CsCrSO₆ [P312] was studied in PET-OMat-S (machine-learned potential) (remark: without LO-TO splitting), where its highest phonon wavenumber at q = 0 (without LO–TO splitting) equals 735 cm⁻¹.
Within optB88-vdW, TaRuFeTl [F4̄3m] (remark: without LO-TO splitting) is found to have a highest phonon wavenumber at q = 0 (without LO–TO splitting) of 216 cm⁻¹.
antiperovskite Ba₃SnO [Pm3̄m] (+3% uniaxial strain along [001]) was studied in MACE-MPA-0 (machine-learned potential) (remark: without LO-TO splitting), where its highest phonon wavenumber at q = 0 (without LO–TO splitting) equals 140 cm⁻¹.
CoNiCu₆ [Cmmm] was studied in PET-OMat-S (machine-learned potential) (remark: without LO-TO splitting), where its highest phonon wavenumber at q = 0 (without LO–TO splitting) equals 267 cm⁻¹.
Ge₃Sn₂SeTe₄ [Cm] was studied in PET-OMat-S (machine-learned potential) (remark: without LO-TO splitting), where its highest phonon wavenumber at q = 0 (without LO–TO splitting) equals 175 cm⁻¹.
Within SevenNet-0 (machine-learned potential), Bi4GeSe3 [P2/c] (remark: doubtful: it relaxed to a cell whose proportions differ from the given one's by over 8%; without LO-TO splitting) is found to have a highest phonon wavenumber at q = 0 (without LO–TO splitting) of 154 cm⁻¹.
Within MACE-MPA-0 (machine-learned potential), Ni₃Co₄ [I4/mmm] (remark: without LO-TO splitting) is found to have a highest phonon wavenumber at q = 0 (without LO–TO splitting) of 233 cm⁻¹.
Within SevenNet-0 (machine-learned potential), AuSnP [C2] (remark: doubtful: it relaxed to a cell whose proportions differ from the given one's by over 8%; without LO-TO splitting) is found to have a highest phonon wavenumber at q = 0 (without LO–TO splitting) of 393 cm⁻¹.
CaCrRh2 [P4/mmm] was studied in PET-OMat-S (machine-learned potential) (remark: without LO-TO splitting), where its highest phonon wavenumber at q = 0 (without LO–TO splitting) equals 247 cm⁻¹.
Within r2SCAN+D3(BJ), C3H20Cl2N2O5Pt [P-1] (at 0.5 GPa) (remark: without LO-TO splitting) is found to have a highest phonon wavenumber at q = 0 (without LO–TO splitting) of 3778 cm⁻¹.
AgSbS2 [P4mm] was studied in GGA-PBEsol (remark: without LO-TO splitting), where its highest phonon wavenumber at q = 0 (without LO–TO splitting) equals 326 cm⁻¹.
Within SevenNet-l3i5 (machine-learned potential), PbAl₂HfO₆ [Amm2] (remark: without LO-TO splitting) is found to have a highest phonon wavenumber at q = 0 (without LO–TO splitting) of 757 cm⁻¹.
ordered Rb₀.₅K₂.₅P [P3m1] was studied in GGA-PBEsol (remark: without LO-TO splitting), where its highest phonon wavenumber at q = 0 (without LO–TO splitting) equals 170 cm⁻¹.
Within r²SCAN, CsSiH [P2₁/m] (remark: without LO-TO splitting) is found to have a highest phonon wavenumber at q = 0 (without LO–TO splitting) of 1908 cm⁻¹.
Within SevenNet-l3i5 (machine-learned potential), TaIrCu4 [F-43m] (remark: without LO-TO splitting) is found to have a highest phonon wavenumber at q = 0 (without LO–TO splitting) of 394 cm⁻¹.
Within rVV10, C₂H₆Hg₂O₆S₂ [C2/c] (remark: without LO-TO splitting) is found to have a highest phonon wavenumber at q = 0 (without LO–TO splitting) of 3089 cm⁻¹.
Within r2SCAN+D3(BJ), Sb₅Se₂ [I4/mmm] (remark: without LO-TO splitting) is found to have a highest phonon wavenumber at q = 0 (without LO–TO splitting) of 169 cm⁻¹.
Ti₅Pt [C2/m] was studied in r²SCAN (remark: without LO-TO splitting), where its highest phonon wavenumber at q = 0 (without LO–TO splitting) equals 286 cm⁻¹.
Within PET-OMAD-S (machine-learned potential), Ti5NbC3 [P31m] (remark: without LO-TO splitting) is found to have a highest phonon wavenumber at q = 0 (without LO–TO splitting) of 667 cm⁻¹.
Within EAM (force field), NiMo [Pm3̄m] (remark: without LO-TO splitting) is found to have a highest phonon wavenumber at q = 0 (without LO–TO splitting) of 232 cm⁻¹.
In the lab, unstrained Si (diamond cubic, Fd-3m) shows a highest zone-centre phonon of 520 cm⁻¹ (single crystal, micro-Raman). Si [C2/m] (+3.6% biaxial strain in the (010) plane, other dimensions held) was studied in r²SCAN (remark: without LO-TO splitting), where its highest phonon wavenumber at q = 0 (without LO–TO splitting) equals 498 cm⁻¹.
Ti₂V₃Rh [R3̄m] was studied in SevenNet-0 (machine-learned potential) (remark: without LO-TO splitting), where its highest phonon wavenumber at q = 0 (without LO–TO splitting) equals 258 cm⁻¹.
MgHg₃Se₃Te [Amm2] was studied in PET-OMat-S (machine-learned potential) (remark: without LO-TO splitting), where its highest phonon wavenumber at q = 0 (without LO–TO splitting) equals 234 cm⁻¹.
Within MACE-MPA-0 (machine-learned potential), Mn₆Al₂O [P3̄m1] (remark: without LO-TO splitting) is found to have a highest phonon wavenumber at q = 0 (without LO–TO splitting) of 395 cm⁻¹.
CaCoNiGe2 [P42/mmc] was studied in GGA-PBEsol (remark: without LO-TO splitting), where its highest phonon wavenumber at q = 0 (without LO–TO splitting) equals 284 cm⁻¹.
SrRuCuZn [R3m] was studied in GGA-PBEsol (remark: without LO-TO splitting), where its highest phonon wavenumber at q = 0 (without LO–TO splitting) equals 258 cm⁻¹.
Within LDA+SOC, U₂Hf [P6/mmm] (remark: without LO-TO splitting) is found to have a highest phonon wavenumber at q = 0 (without LO–TO splitting) of 146 cm⁻¹.
Within GGA-PBEsol, Fr₂NaLiSe₂ [P4̄m2] (remark: without LO-TO splitting) is found to have a highest phonon wavenumber at q = 0 (without LO–TO splitting) of 272 cm⁻¹.
Within PET-OMat-S (machine-learned potential), Sb₂S₂Se [Immm] (remark: without LO-TO splitting) is found to have a highest phonon wavenumber at q = 0 (without LO–TO splitting) of 226 cm⁻¹.
Ir₂CoNiAl₄ [P4mm] was studied in PET-OMat-S (machine-learned potential) (remark: without LO-TO splitting), where its highest phonon wavenumber at q = 0 (without LO–TO splitting) equals 430 cm⁻¹.
VCo4Ga3 [P4/mmm] was studied in PET-OMat-S (machine-learned potential) (remark: without LO-TO splitting), where its highest phonon wavenumber at q = 0 (without LO–TO splitting) equals 272 cm⁻¹.
Y₄SeO₂ [R3̄m] was studied in GGA-PBEsol (remark: without LO-TO splitting), where its highest phonon wavenumber at q = 0 (without LO–TO splitting) equals 342 cm⁻¹.